Calculated properties

r2SCAN meta-GGA predicts that HfIrAuZn (I-4m2) has a mean imaginary part of the interband dielectric function from 800 to 2500 nm of 40. r2SCAN meta-GGA gives KCoNp2S4 (Cmcm) a m_e*[100] of 0.53 m₀, a m_e*[010] of 1.0 m₀ and an electron effective mass along c of 9.0 m₀. r2SCAN meta-GGA predicts that Ca3CuIn3Ge2 (P-62m) has an interband ε_2 at 3 eV of 14 and an interband ε_2 at 5 eV of 5.0. r2SCAN meta-GGA predicts that ZrRhIn (P-62m) has an interband ε_2 at 0.5 eV of 59, an interband ε_2 at 0.75 eV of 41, an interband ε_2 at 1 eV of 22, an interband ε_2 at 1.25 eV of 12, an interband ε_2 at 1.5 eV of 14 and an interband ε_2 at 2 eV of 26. r2SCAN meta-GGA gives Pd5AgZn4 (P4/mmm) a C_abs/V of a small sphere in water (400–700 nm) of 24 μm²/μm³ and a C_abs/V of a small sphere in water (700–1350 nm) of 4.9 μm²/μm³. r2SCAN meta-GGA predicts that MnIrGe2 (Pmmn) has a volume per atom of 14.8 Å³/atom. r²SCAN+U gives KBaUCl6 (P-31c) a magnetization M of 0.33 μ_B/atom. r2SCAN meta-GGA gives BaLa3Ru (Amm2) an average Bader charge of Ba of 0.65 e, an average Bader charge of La of 0.45 e and an average Bader charge of Ru of -1.99 e. HSE06 hybrid DFT predicts that K2Na2NbW3O12 (Pmm2) has a maximum absolute site-projected moment within W spheres of 0.12 μB. r2SCAN meta-GGA predicts that NbW5Mo4 (P4/mmm) has an interband ε_2 at 3 eV of 23 and an interband ε_2 at 5 eV of 26. r2SCAN meta-GGA predicts that Ti2AlN (R-3m) (remark: metallic, and in good metals electrons carry most of the heat) has an electronic thermal conductivity LσT at 300 K (Wiedemann–Franz) of 33 W/(m K), a B/G ratio of 1.49, a longitudinal elastic wave velocity (v_l) of 8.46 km s⁻¹, a sound velocity v_T (shear mode) of 5.03 km s⁻¹, an average sound velocity of 5.57 km s⁻¹, a Debye temperature (Θ_D) of 702 K and a κ_ph,min of 1.8 W/(m K). In experiments on Ti2AlN (211 MAX phase, P63/mmc), the longitudinal speed of sound is 8.7 km/s and the Debye temperature is 600 K (diffraction). In experiments on Ti2AlN (P63/mmc), the transverse speed of sound is 5.1 km/s (polycrystal, ultrasonic pulse echo). r2SCAN meta-GGA predicts that Lu5Pd2Sb (I4/mcm) has an average Bader charge of Lu of 1.32 e, an average Bader charge of Pd of -2.16 e and an average Bader charge of Sb of -2.17 e.